When Tl3PS4 (Pnma) is measured, the band gap is 2.0 eV (from S K emission and absorption edges, error 0.2 eV, X-ray emission and absorption).
Q: What does r2SCAN-L give for Tl3PS4 in Pnma?
A: The computed VBM–CBM gap is 2.3 eV.

When CdGeAs2 (I-42d) is measured, the band gap is 0.57 eV.
Q: What does HSE06 with spin-orbit coupling give for chalcopyrite CdGeAs2 in I-42d (on the r2SCAN+rVV10 structure)?
A: The computed VBM–CBM gap is 0.5 eV.

As measured, C (Fd-3m) has a band gap of 5.4 eV (diamond, 0 K).
Q: What does DFT (PBEsol) give for diamond (C)?
A: The computed VBM–CBM gap is 4.0 eV.

Experiment gives O8 W2 Zr1 (P213) a band gap of 4.0 eV (powder).
Q: What does HSEsol give for O8 W2 Zr1 in P2_13?
A: The computed VBM–CBM gap is 5.2 eV.

In experiments on Bi2S3 (Pnma), the band gap is 1.3 eV (orthorhombic).
Task: estimate the r2SCAN+D4 result for bismuthinite (Bi2S3) in Pnma.
Answer: computed VBM–CBM gap 1.7 eV

In experiments on Co1 S2 (Pa-3), the band gap is 0 eV (a metal, no gap).
Q: What does r2SCAN+rVV10 give for Co1 S2 in Pa-3?
A: The computed VBM–CBM gap is 0.0 eV.

Experiment gives Cr2 N1 (P-31m) a band gap of 0 eV (metallic, no gap).
Task: estimate the r2SCAN0 result for Cr2 N1 in P-31m.
Answer: computed VBM–CBM gap 0.4 eV

As measured, Nd1 O4 V1 (I41/amd) has an optical gap of 3.72 eV (at room temperature, by reflectance and optical absorption, on a single crystal).
Q: What does HISS give for Nd1 O4 V1 in I4_1/amd (on the r2SCAN structure) (remark: 4f levels left out)?
A: The computed VBM–CBM gap is 5.2 eV.

Measurements on Cu3 K3 S7 Th2 (Cmcm) find an optical gap of 2.49 eV (at an unstated temperature, by optical spectroscopy).
Task: estimate the HSE06, corrected for spin-orbit coupling result for Cu3 K3 S7 Th2 in Cmcm.
Answer: computed VBM–CBM gap 2.4 eV

Experiment gives Cd1 P4 (P21/c) a band gap of 1.15 eV (monoclinic, polycrystal, thermal gap from electrical measurements, resistivity and Hall constant).
Task: estimate the PBE0 result for Cd1 P4 in P2_1/c (on the r2SCAN structure).
Answer: computed VBM–CBM gap 1.7 eV

When Cs1 Se3 Y1 Zn1 (Cmcm) is measured, the band gap is 2.29 eV (orthorhombic, single crystal, (001) face).
Task: estimate the hybrid DFT (HSE06) result for Cs1 Se3 Y1 Zn1 in Cmcm.
Answer: computed VBM–CBM gap 3.1 eV

Task: estimate the hybrid DFT (HSE06) result for orthorhombic CaZrO3 in Pnma.
Answer: computed VBM–CBM gap 5.7 eV

As measured, InP (F-43m) has a band gap of 1.35 eV (300 K).
Task: estimate the DFT-LDA result for ZB InP.
Answer: computed VBM–CBM gap 0.6 eV

Q: What does revPBE+D3 give for tetragonal perovskite PbTiO3?
A: The computed VBM–CBM gap is 1.8 eV.

In experiments on Pb3O4 (P42/mbc), the band gap is 2.1 eV (diffuse reflectance spectroscopy).
Q: What does GLLB-SC give for tetragonal Pb3O4 (on the r2SCAN structure)?
A: The computed VBM–CBM gap is 2.2 eV.

Q: What does vdW-DF2 give for Al2 O12 W3 in Pbcn?
A: The computed VBM–CBM gap is 4.3 eV.

Q: What does r2SCAN0 give for cubic spinel ZnGa2O4?
A: The computed VBM–CBM gap is 5.7 eV.

In experiments on CuBr (F-43m), the band gap is 3.0 eV (approximate).
Q: What does DD-r2SCANH with spin-orbit coupling give for zinc-blende CuBr (on the r2SCAN structure)?
A: The computed VBM–CBM gap is 2.6 eV.

Q: What does rVV10 give for huntite-type GdFe3(BO3)4?
A: The computed VBM–CBM gap is 0.9 eV.

In experiments on CuAlSe2 (I-42d), the band gap is 2.67 eV (direct).
Q: What does hybrid DFT (HSE06) give for chalcopyrite CuAlSe2 in I-42d?
A: The computed VBM–CBM gap is 2.3 eV.

Experimentally, CaB6 (Pm-3m) has a band gap of 1.15 eV (cubic hexaboride, single crystal, ARPES combined with RIXS and x-ray absorption).
Q: What does RPBE give for CaB6 in Pm-3m?
A: The computed VBM–CBM gap is 0.0 eV.

In the lab, Tl2TeI6 (P21/c) shows an optical gap of 1.47 eV (optical).
Q: What does HSE06, corrected for spin-orbit coupling give for Tl2TeI6 in P21/c?
A: The computed VBM–CBM gap is 2.1 eV.

Q: What does DFT (PBEsol) give for Mn1 O4 W1 in P2/c?
A: The computed VBM–CBM gap is 1.1 eV.

Task: estimate the r2SCANh result for O18 Se5 Sr2 V3 in Pnma (on the r2SCAN+U structure).
Answer: computed VBM–CBM gap 3.2 eV